DFT results

[revTPSS] rock-salt RbI (Fm-3m): V/N = 52.3 Å^3/atom; vs measured: volume 49.47 Å³/atom (diffraction)
[r2SCAN+rVV10] orthorhombic perovskite TbScO3: V/N = 12.2 Å^3/atom; vs measured: volume 12.39 Å³/atom (diffraction)
[BLYP] o-LiBH4 (remark: it relaxed far from the starting structure): V/N = 9.5 Å^3/atom
[rev-vdW-DF2] Rb2TeI6 (Fm-3m): V/N = 43.2 Å^3/atom
[rVV10] CdI2-type VCl2 (P-3m1): V/N = 21.0 Å^3/atom
[PET-MAD (a learned potential that was trained on r2SCAN), at its own relaxed structure and not DFT's] alpha-Zn3P2 (P42/nmc): V/N = 18.2 Å^3/atom; vs measured: volume 18.59 Å³/atom (diffraction)
[LAK] L12 LaPd3: V/N = 20.2 Å^3/atom; vs measured: volume 18.85 Å³/atom (diffraction)
[r2SCAN-L] CsSmGeSe4 (P212121): V/N = 32.0 Å^3/atom; vs measured: volume 31.04 Å³/atom (298 K, diffraction)